DFT results

- K₂B₂ZrO₆ in R3̄m: r2SCAN atomic volume 12.9 Å³/atom [measured: volume = 12.83 Å³/atom (diffraction)]
- Cu₃In in I4/mmm: PBEsol N(E) within ~0.2 eV of E_F 0.281 states/eV per atom, Fermi velocity averaged over the Fermi surface 12.05 10⁵ m/s, Drude plasma energy ħω_p averaged over directions 9.070 eV, in-plane Drude plasma frequency 9.075 eV, ħω_p,c 9.060 eV, (ρλ)_avg over directions 7.394 10⁻¹⁶ Ω m²
- CoAsS in Pmn21: LDA atomic volume 14.0 Å³/atom [measured: CoAsS (Pca21): volume = 14.49 Å³/atom (diffraction)]
- Fr₂MoOI₅ in I4mm, [110] axis strained uniaxially by -4.5%: MN15-L (remark: not the ground state) theoretical energy gap 1.09 eV
- Ba2FeAuN in P4/mmm: PBEsol formation energy from the elements -0.49 eV per atom
- Al₄AsBi₃ in Pmm2: r2SCAN atomic volume 29.6 Å³/atom
- In2Al5As4Sb3 in R3m: SCAN+rVV10 (remark: doubtful: it includes the strain energy of another functional's geometry) formation energy from the elements -0.32 eV per atom
- ordered Hf₀.₅Zr₀.₅Zn in P4mm: r2SCAN product of resistivity and electron mean free path in the ab plane 10.33 10⁻¹⁶ Ω m², ρλ along the c-axis 26.68 10⁻¹⁶ Ω m²
- TaMo₅ in Cmmm, at 10 gigapascals: rVV10 theoretical energy gap 0.00 eV
- Pb₄Sn₂SeSTe₄ in Cm: r2SCAN K_0 29 GPa
- LuWN₃ in P2₁/m: PBEsol (remark: without LO-TO splitting) highest-frequency Γ mode without LO–TO splitting 941 cm-1
- VWB₄ in Immm: PBEsol N(E) within ~0.2 eV of E_F 0.454 states/eV per atom, G_H 201.3 GPa, Hill-averaged Young's modulus 499.9 GPa, Poisson's ratio ν_H in the Hill approximation 0.242, polycrystalline longitudinal elastic wave velocity v_l 7.938 km s⁻¹, isotropic aggregate V_S 4.632 km s⁻¹